Within DFT-PBEsol, CaCu5-type lanthanum pentanickel (-0.8% biaxial strain in the (0001) plane) is found to have a calculated bandgap energy of 0.00 eV. Experiment gives unstrained LaNi5 (P6/mmm) a band gap of 0 eV (a metal, no gap). Within DFT-PBE, ZnTiCO (No. 160) is found to have a lowest zone-centre optic mode frequency (negative when imaginary) of 136.7 cm-1. Within DFT (LDA), SnCdSeTe (No. 129) is found to have a lowest zone-centre optic mode frequency (negative when imaginary) of 31.26 cm-1. Within PET-OMat-S (machine-learned potential), FePd$_{3}$B$_{4}$ (No. 6) is found to have a shear modulus (VRH average) of 65.43 GPa and a Young's modulus E in the Hill approximation of 176.6 GPa. lanthanum lutetium oxide (LaLuO$_{3}$) (No. 156) (on the lattice of YLuO3) was studied in B3LYP, where its calculated minimum direct energy gap equals 6.383 eV. Experimentally, unstrained LaLuO3 (perovskite, Pnma) has an optical gap of 5.6 eV. α-LiSiNO was studied in HSE06@PBE, where its calculated bandgap energy equals 6.85 eV. Within DFT-PBEsol, TaVN2 (P-6) (+1.5% uniaxial strain along [1-100], other dimensions held) is found to have a calculated bandgap energy of 0.00 eV. Within RPBE, CoAuSn$_{8}$ (No. 21) is found to have a D(E) averaged from about 0.2 eV below to about 0.2 eV above E$_{F}$ of 0.380 states/eV per atom. CuFeSeTe (No. 25) was studied in LDA (VWN), where its calculated bandgap energy equals 0.00 eV. Within DFT-PBE, HfWN2 (P-6m2) is found to have an average volume per atom of 11.0 Å³/atom. CdZnSeTe (R3m) was studied in DFT-r2SCAN, where its calculated minimum direct energy gap equals 1.177 eV. Within optB86b-vdW, RuCo (No. 166) (remark: doubtful: it includes the strain energy of another functional's geometry) is found to have a formation energy per atom of 0.19 eV per atom.